Calculated properties

Crystal, Symmetry, Case, Method, Remark, Result, measured
SrCdZnSi2, I-4m2, -, WC, -, volume 20.4 Å³ per atom, -
Na2YAgI5Br, "P1, triclinic", -, DFT-r2SCAN, without LO-TO splitting, highest zone-center phonon frequency 188 cm⁻¹, -
BaAg2SnS4, "I222, orthorhombic", uniaxial [010] strain of -2.4%, DFT-HSE06, -, computed band gap 1.38 eV, "unstrained BaAg2SnS4 (I222): band gap = 1.77 eV (powder, UV-Vis-NIR diffuse reflectance)"
3R-WS2, R3m, +1% uniaxial strain along [11-20], r2SCAN+D3(BJ), -, lowest optical phonon at the zone centre (negative if imaginary) 297.7 cm⁻¹; mean lattice thermal conductivity at 300 K 125.8 W/(m K); lattice thermal conductivity across the c axis at 300 K 187.0 W/(m K); mean lattice thermal conductivity at 300 K with a single isotope of each element 170.6 W/(m K), "unstrained WS2 (P63/mmc): thermal conductivity = 53 W/(m K) (bilayer), thermal conductivity = 124 W/(m K) (in the basal plane, 295 K)"